Compound, Symmetry, Case, Method, Remark, Result, measured
Sn2GeSi5, Pm, -, r2SCAN, -, formation energy 0.1 eV/atom, -
MgCO3 (magnesium carbonate), Pnma, -, revTPSS, doubtful: it includes the strain energy of another functional's geometry, formation energy -2.0 eV/atom, MgCO3 (R-3c): formation enthalpy -1112.9 kJ/mol (298 K)
Si3C, R-3m, "P_C defect, 1 in 8", PBEsol, -, density of states within about 0.4 eV of the Fermi energy 0.205 states/eV per atom, -
δ-gallium selenide, -, "nanosheet, 2 layers", PBE+D3(BJ), -, calculated smallest direct gap 1.537 eV, "GaSe (P63mc): band gap 2.3 eV (film, 3 layers, 77 K, scanning tunnelling spectroscopy)"
Ge4BiSb3Te10, Pm, -, MACE-MPA-0 (machine-learned potential), -, formation energy -0.1 eV/atom, -
Ti4CN, I-4m2, "(100) surface, 8.3 Å film", PBEsol, -, ⟨dNN⟩ 2.034 Å; film thickness t from the outermost nuclear positions 6.477 Å; smallest interatomic separation 1.995 Å, -
NiCu, C2/m, -, LDA, -, smallest interatomic separation 2.409 Å, -
ordered Mg0.5Zn0.5O, P3m1, "(11-20) face, 4.9 Å film", PBE, -, ionization energy 5.7 eV, -
Na2SeO4 (sodium selenate), Fddd, "V_Se⁰ defect, 28-atom cell, from the pure elements", TPSS, doubtful: it includes the strain energy of another functional's geometry, E_form 9.9 eV, -
ordered NbAs0.5P0.5, Imm2, "(010) face, 6.8 Å film", PBE, -, density of states within about 0.2 eV of the Fermi energy 0.585 states/eV per atom, -
BiGaO3, C2/m, "(001) surface, 6.9 Å film", HSE06@PBE, -, ionization energy 6.5 eV, -
WAl5, P6_322, -, LDA, -, density of states within about 0.4 eV of the Fermi energy 0.188 states/eV per atom, -
ordered Zr0.5Ti0.5C, R-3m, "V_Zr⁰ defect, 28-atom cell, from the pure elements", PBEsol, -, E_form 9.0 eV, -
BaSn3, P6_3/mmc, "V_Ba⁰ defect, 24-atom cell, Sn-rich", LAK, doubtful: it includes the strain energy of another functional's geometry, E_form 0.9 eV, -
α-molybdenum trichloride, -, -, rVV10, -, cell parameter a 6.149 Å; b lattice parameter 9.853 Å; lattice constant c 6.302 Å, "a = 6.112, b = 9.782, c = 6.315 Å (300 K, powder X-ray diffraction, on the paper's own axes)"
InGaAl2N4, I-4, "(100) face, 11.3 Å film", PBEsol, -, ionization energy 4.9 eV, -
In3AlSb2As2, C2, "Si_Sb defect, 12.5% Si", revTPSS, -, calculated largest eigenvalue gap in the neighborhood of the Fermi level 0.304 eV; calculated highest occupied to lowest unoccupied eigenvalue gap 0.000 eV, -
TiAsCl, P3m1, -, r2SCAN+rVV10, -, hole eff. mass (directional harmonic avg.) 2.551 mₑ; modulus of rigidity (Hill average) 21.03 GPa; modulus of elasticity (Hill average) 51.86 GPa; elastic stiffness c11 106.2 GPa; elastic stiffness c12 25.07 GPa, -
fluorite-type cobalt disilicide, -, "(111) face, 9.2 Å film", WC, doubtful: it includes the strain energy of another functional's geometry, specific surface energy 1.7 J/m^2, -
Sc3InGa2N6, C2/m, -, PBE, -, bulk elastic modulus 184 GPa, -
LuNi2B2C (lutetium nickel borocarbide), I4/mmm, "(100) face, 6.9 Å film", PBE, doubtful: it includes the strain energy of another functional's geometry, specific surface energy 2.4 J/m^2, -
Na2PS3, C2/m, "(110) face, 5.6 Å film", PBEsol, -, specific surface energy 0.2 J/m^2, -
ordered In0.5Ga0.5S, R3m, "Ga_In⁰ defect, 28-atom cell, from the pure elements", r2SCAN, doubtful: it includes the strain energy of another functional's geometry, E_form -0.3 eV, -
ordered MgSe0.25Te0.75, P3m1, "V_Mg⁰ defect (site 3 of 4), under -1% of biaxial strain in the (0001) plane (on the ordered crystal's own axes), 32-atom cell", PBE, "doubtful: the moment doesn't fit the electron count, so bands are partly filled on this k-mesh", total magnetic moment per cell 1.542 μB; largest on-site spin moment 0.217 μB, -
WSSe, P3m1, -, HSE06, -, calculated largest eigenvalue gap in the neighborhood of the Fermi level 1.161 eV; calculated highest occupied to lowest unoccupied eigenvalue gap 1.161 eV, "WSSe (P3m1): optical gap 1.9 eV (film, 1 layer, 0 K, photoluminescence)"
Ba2MnO3, C2/c, -, PBEsol+U, not the ground state, largest on-site spin moment 4.535 μB, -
TiSi, Cmmm, "(100) surface, 7.3 Å film", PET-OMat-S (machine-learned potential), -, specific surface energy 1.5 J/m^2, -
SnSSe, P2_1/m, -, HSE06@PBE, -, calculated bandgap 1.4 eV, "SnSSe (alloy, P-3m1): band gap 1.59 eV (nanostructure, diffuse reflectance)"
K5NaAu2O2, I4/mmm, -, PBEsol, -, bulk elastic modulus 23 GPa, -
Hf2ZrTaSe8, C2/m, -, rev-vdW-DF2, doubtful: it includes the strain energy of another functional's geometry, formation energy -1.2 eV/atom, -
β-TaNO, P2_1/c, "(001) face, 7.7 Å film", r2SCAN, -, specific surface energy 1.8 J/m^2, -
PbSb2Te4, -, "Ag_Pb defect in a sheet, 1 in 4", SevenNet-0 (machine-learned potential), -, substitutional energy 0.7 eV, -